DFT results

As2BaGeO8 (#12) / GGA-PBEsol / volume per atom 14.0 Å^3/atom
NaMoIn2F6 (P4/mmm), P4/mmm order with 67% unlike pairs / HSE06 / volume per atom 16.5 Å^3/atom
C2Si3 (#74) / r²SCAN / volume per atom 12.3 Å^3/atom
AgCdGaSeTe2 (#9) / r²SCAN / volume per atom 30.1 Å^3/atom
MoNb2S8Zr (#44) / rev-vdW-DF2 / volume per atom 19.5 Å^3/atom
MnCoPd2Ni2 (P2/m) / r²SCAN / volume per atom 12.7 Å^3/atom
Sc2Co3Fe (P63/mmc) / HSE06 (remark: doubtful) / volume per atom 14.8 Å^3/atom
Ag3Al2PdZr2 (#156) / GGA-PBEsol / volume per atom 17.8 Å^3/atom
CrSb2Zr6 (#189), under uniaxial strain of -0.5% in the [1-100] direction / PET-OMat-S (machine-learned potential) / volume per atom 21.6 Å^3/atom
Fe5GeV4 (#123) / GGA-PBEsol / volume per atom 11.4 Å^3/atom
Ge6HfNi6 (#191) / GGA-PBEsol / volume per atom 13.1 Å^3/atom
AgCl6RbSi (#149), at 4 GPa / SevenNet-l3i5 (machine-learned potential) / volume per atom 25.2 Å^3/atom
Ge2Hf2Ir (#127) / BEEF-vdW / volume per atom 17.4 Å^3/atom
Mo2Sb3 (R-3c) / HSE12 / volume per atom 22.2 Å^3/atom
GaNiPdRh (#216) / r²SCAN / volume per atom 13.3 Å^3/atom
chalcopyrite AgGaSe2 / GGA-PBEsol / volume per atom 24.3 Å^3/atom; vs measured: volume = 24.42 Å³/atom (diffraction)